formula & symmetry & system & measured & functional & remark & result \\
\hline
pyrite-type SnO2 & Pa-3 & - & SnO2 (tetragonal, P42/mnm): density 7 g/cm³ & HSE06 & - & a-axis lattice constant 5.087 Å; mass density 7.606 g/cm^3; average distance from each atom to its closest neighbor 2.077 Å; mean separation ⟨d⟩ between tin and its 6 closest neighbors 2.077 Å \\
InGa4Al3P8 & No. 160 & - & - & PBEsol & - & cell volume per atom 20.9 Å3/atom \\
YLu2F3Br6 & C2/m & +1% uniaxial strain along [001] & - & r²SCAN+D3(BJ) & - & lowest zone-center optical phonon frequency (negative if imaginary) 40.82 cm-1 \\
RbSbF6 & R-3 & - & - & SevenNet-l3i5 (machine-learned potential) & doubtful: it relaxed to a cell whose proportions differ from the given one's by over 8%; without LO-TO splitting & maximum zone-center phonon frequency (no LO-TO splitting) 614 cm-1 \\
B5N4P & I-4 & - & - & HSE06+BSE & - & BSE refractive index at 589 nm 2.376 \\
RbLaIn2Cl6 & No. 146 & -0.8% biaxial strain parallel to (10-10) & - & HSE06 & - & calculated lowest direct band-gap energy E_dir 4.558 eV \\
Ga5N2Sb3 & No. 44 & - & - & r²SCAN+SOC & doubtful: it includes the strain energy of another functional's geometry & ΔE_f -0.06 eV/atom \\
CaGa2Te4 & No. 66 & - & - & r2SCAN & - & mass density 5.125 g/cm^3; average distance from each atom to its closest neighbor 2.739 Å; a-axis lattice constant 6.760 Å; unit cell dimension b 11.48 Å; c-axis length 11.52 Å; mean separation ⟨d⟩ between gallium and its 4 closest neighbors 2.643 Å \\
NaH3N3C3O3Cl & No. 160 & -0.75% biaxial strain parallel to (0001) & - & HLE16 & - & average high-frequency dielectric constant 2.093; long-wavelength index of refraction (isotropic average) 1.447; optical birefringence (extraordinary minus ordinary) -0.239 \\
MgCdS2 & No. 160 & uniaxial strain ε = -0.5% along [0001] & - & r2SCAN & - & strain energy 0.156 meV atom⁻¹; longitudinal stress in uniaxial tension (+) or compression (−) -0.369 GPa \\
BaAl2C2 & No. 164 & - & - & PET-MAD-S 1.6 (machine-learned potential) & - & ΔE_f -0.14 eV/atom \\
LuZr3 & No. 123 & - & - & PET-OMat-S (machine-learned potential) & - & lowest zone-center optical phonon frequency (negative if imaginary) 65.29 cm-1 \\
Ga5PAsSb3 & No. 44 & - & - & PBEsol & - & elastic Debye temperature θ_D 287.9 K \\
spinel MgV2O4 & - & - & - & HSE06 & not the ground state & magnetization M 0.57 Bohr magnetons per atom \\
LiSnAs & No. 166 & -3% biaxial strain parallel to (10-10) & - & PBEsol & without LO-TO splitting & maximum zone-center phonon frequency (no LO-TO splitting) 360 cm-1 \\
BN & P-6m2 & -4.5% uniaxial strain along [1-100], other dimensions held & unstrained BN (hexagonal, AA' stacking, P63/mmc): highest zone-centre phonon 1367 cm⁻¹ (infrared spectroscopy) & rVV10 & without LO-TO splitting & maximum zone-center phonon frequency (no LO-TO splitting) 1481 cm-1 \\